Computed values

Q: What does AM05 give for orthorhombic Hf3Ti3Mo2WCu3 (space group Imm2)?
A: The calculated band gap is 0.00 eV.

Q: What does PBEsol+SOC give for trigonal Sn2GeSi9 (space group P3m1) (+2.4% uniaxial strain along [0001])?
A: The calculated band gap is 0.00 eV.

Q: What does hybrid DFT (HSE06) give for monoclinic Pt2S3Se (space group Pm) (on the lattice of Sn2S3Se)?
A: The calculated band gap is 1.59 eV.

Q: What does PBE0 give for CdZn3Te4 (space group R3m) (+4.5% uniaxial strain along [11-20])?
A: The calculated band gap is 2.40 eV.

Measurements on Cu2CdGeSe4 (I-42m) find a band gap of 1.29 eV (300 K).
Q: What does r2SCANh give for kesterite copper cadmium germanium selenide?
A: The calculated band gap is 0.86 eV.

Task: estimate the DFT (PBEsol) result for Mg5CdO6 (space group P2/m) (on the lattice of Mg5ZnO6).
Answer: calculated band gap 3.17 eV

Q: What does HISS give for SnB2TiSe6 (space group R-3)?
A: The calculated band gap is 1.15 eV.

Task: estimate the DFT (r2SCAN) result for rhombohedral Cd4SnTe5 (space group R3m).
Answer: calculated band gap 1.04 eV

Q: What does DFT (r2SCAN) give for orthorhombic ScMoN3 (space group Pmc21)?
A: The calculated band gap is 1.09 eV.

Q: What does DFT (PBEsol) give for orthorhombic Sc3W2Se (space group Immm)?
A: The calculated band gap is 0.00 eV.

Q: What does DD-r2SCANH give for Na2MgSiSe4 (space group I-42m)?
A: The calculated band gap is 4.00 eV.

Q: What does MN12-SX give for orthorhombic Al2B4N3P3 (space group C222) (+3% uniaxial strain along [100], other dimensions held)?
A: The calculated band gap is 1.12 eV.

Q: What does GW (G₀W₀@r2SCAN) give for cubic LiTaPtZn (space group F-43m)?
A: The calculated band gap is 1.36 eV.

Task: estimate the hybrid DFT (HSE06) result for tetragonal Cd3Hg2Se5 (space group I-4m2).
Answer: calculated band gap 0.71 eV

Q: What does OFR2 give for tetragonal MoPt2Co (space group P4/mmm)?
A: The calculated band gap is 0.00 eV.

Q: What does WC give for InGa3As2Sb2 (space group Amm2) (at 8 GPa)?
A: The calculated band gap is 0.00 eV.

Task: estimate the hybrid DFT (HSE06) result for tetragonal SrRuSi3 (space group I4mm) (on the lattice of SrRuGe3).
Answer: calculated band gap 0.00 eV

Task: estimate the r2SCAN+D3(BJ) result for InGaTe2 (space group P3m1) (-2.4% biaxial strain in the (0001) plane).
Answer: calculated band gap 0.87 eV

Q: What does optPBE-vdW give for tetragonal NiCu2 (space group I4/mmm) (on the lattice of PdCu2)?
A: The calculated band gap is 0.00 eV.

Q: What does hybrid DFT (HSE06) give for rhombohedral Mg2SeTe (space group R-3m) (at 1 GPa)?
A: The calculated band gap is 1.15 eV.

Task: estimate the r2SCAN+rVV10 result for α′-Ag3In (space group Pm-3m).
Answer: calculated band gap 0.00 eV

Task: estimate the HSE06+D3(BJ) result for triclinic As4Se7 (space group P-1).
Answer: calculated band gap 0.00 eV

Q: What does hybrid DFT (HSE06) give for hexagonal LaIrZn (space group P-6m2)?
A: The calculated band gap is 0.00 eV.

Task: estimate the DFT (r2SCAN) result for tetragonal CaZn2Al2 (space group P4/mmm).
Answer: calculated band gap 0.00 eV